[DFT (PBE)] AlAuIn₂Sb₄ [P4̄m2, no. 115]: calculated band gap Eg = 0.0 eV
[DFT (PBE)] PtCeSi₂ [Cmcm, no. 63], +1% biaxial strain parallel to (100) (remark: doubtful): mean density of states in a window of roughly ±0.2 eV centred on EF = 1.492 states/eV per atom
[DFT (PBE)] InGaO3 [R32], -2.25% biaxial strain in the (0001) plane: strain component in the direction normal to (0001) = 2.046 %
[MACE-MPA-0 (machine-learned potential)] ScIn₃O₆ [R3, no. 146]: softest optical mode frequency at q = 0 (negative if unstable) = 124.9 1/cm
[SCAN] InGaAl2O6 [R3], -3.6% biaxial strain in the (0001) plane, other dimensions held: conduction-band effective mass = 0.37 mₑ
[DFT-LDA] tantalum ditelluride (TaTe₂), nanosheet: work function φ = 5.1 eV
[DFT (PBE)] ZnCdSeTe [Pmm2, no. 25], +1% biaxial strain parallel to (001): calculated band gap Eg = 0.7 eV
[DFT (PBEsol)] Ge₂Sb₂SeTe₄ [Cm, no. 8], +1.6% biaxial strain parallel to (001): strain energy = 4.369 meV per atom, direction-averaged in-plane stress σip (positive for tension) = 1.554 GPa
[SevenNet-0 (machine-learned potential)] rhombohedral BFO, +1.5% biaxial strain parallel to (0001): strain energy = 3.913 meV per atom, direction-averaged in-plane stress σip (positive for tension) = 3.231 GPa
[r2SCAN meta-GGA] 14H-silicon carbide, +1.5% biaxial strain parallel to (101̄0): conduction-band effective mass = 0.46 mₑ [measured: unstrained SiC (6H, P63mc): electron mass 0.69 m_e]
[PBE+D3(BJ)] MoNbSSe₃ [P3m1, no. 156]: heat of formation = -0.8 eV atom⁻¹
[MACE-MPA-0 (machine-learned potential)] HgMgTe₂ [P4/mmm, no. 123]: second-order elastic constant C44 = 14.46 GPa, isotropic Poisson ratio (VRH) = 0.318, longitudinal acoustic velocity (polycrystalline average) = 3.022 km s⁻¹, transverse sound velocity vt of the polycrystalline aggregate = 1.561 km s⁻¹, θD^el = 169.8 K
[SevenNet-0 (machine-learned potential)] AlInPSb [R3m, no. 160], +3% biaxial strain parallel to (0001): strain energy = 10.29 meV per atom, direction-averaged in-plane stress σip (positive for tension) = 1.998 GPa
[PET-MAD-S 1.6 (machine-learned potential)] Ge₂SSe₃ [C2, no. 5], [001] axis strained uniaxially by +0.8% (remark: without LO-TO splitting): highest optical phonon frequency at Γ = 357 1/cm
[PBE+D3(BJ)] HfSn4S8Se2 [P3m1]: hole eff. mass (directional harmonic avg.) = 0.552 mₑ
[DFT (PBEsol)] GeSb2STe3, sheet, +0.8% uniaxial strain along a shortest lattice vector: strain energy = 0.289 meV per atom, σ2D (uniaxial, tensile positive) = 0.726 N/m
[DFT (PBE)] GaInPSb [P3m1, no. 156], -1% biaxial strain parallel to (0001): unit-cell edge length a = 4.230 angstrom, c-axis length = 7.202 angstrom, mass density = 5.018 g/cm³, ⟨dNN⟩ = 2.582 angstrom, shortest Sb nearest-neighbour distance = 2.699 angstrom, maximum distance from Sb to its first-shell neighbors = 2.757 angstrom
[DFT-LDA] BiSbSeTe₂ [R3m, no. 160] (remark: without LO-TO splitting): highest optical phonon frequency at Γ = 172 1/cm
[r2SCAN meta-GGA] IrRe₃ [I4/mmm, no. 139], +2% biaxial strain parallel to (001): unit-cell edge length a = 3.953 angstrom, c-axis length = 7.612 angstrom, mass density = 20.97 g/cm³, ⟨dNN⟩ = 2.744 angstrom, shortest Ir nearest-neighbour distance = 2.744 angstrom, maximum distance from Ir to its first-shell neighbors = 2.795 angstrom
[RPBE] Hg₅S₄Se [I4̄m2, no. 119]: heat of formation = -0.3 eV atom⁻¹
[DFT (PBE)] AuCdGe8 [Cmmm]: heat of formation = 0.2 eV atom⁻¹
[r2SCAN meta-GGA] Ga₆NP₂As₃ [P3m1, no. 156]: volume = 20 Å3/atom
[DFT (PBE)] InAg₂Au₂ [P3m1, no. 156]: calculated band gap Eg = 0.0 eV
[PBEsol+U] Li2MnO2 [P-3m1]: volume = 9 Å3/atom [measured: volume 9.38 Å³/atom (diffraction)]
[PBE+D3] AlGaIn₂Se₆ [Cm, no. 8]: conduction-band effective mass = 0.16 mₑ
[PET-MAD-S 1.6+D3(BJ) (machine-learned potential)] antifluorite potassium telluride, [001]–[110] shear strain: +4.5%: strain energy = 1.724 meV per atom, stress in shear = 0.290 GPa
[r2SCAN meta-GGA] RuPt₂CoSi₄ [Pm, no. 6], P = 6 GPa: mean density of states in a window of roughly ±0.2 eV centred on EF = 0.184 states/eV per atom, spin polarization near EF = 23.94 %, max. atomic spin moment ms = 0.235 Bohr magnetons
[mBJ] InLiH2F2 [R3m], on the lattice of YLiH2F2: calculated band gap Eg = 5.2 eV
[HSE06@PBE] ZnCdSSe [P3m1, no. 156]: calculated direct band gap = 1.438 eV [measured: Cd0.5Zn0.5S0.5Se0.5 (wurtzite, P63mc): band gap 2.43 eV (film, 300 K, optical transmission)]
[DFT-LDA] Cu5S3Se2 [R3m]: calculated band gap Eg = 0.0 eV
[r2SCAN meta-GGA] rutile WO2 [P42/mnm]: volume = 11 Å3/atom [measured: WO2 (P21/c): volume 11.09 Å³/atom (diffraction)]
[r2SCAN meta-GGA] CsCrP2Se7 [C2], at 2 GPa: net spin moment = 0.3 μB per atom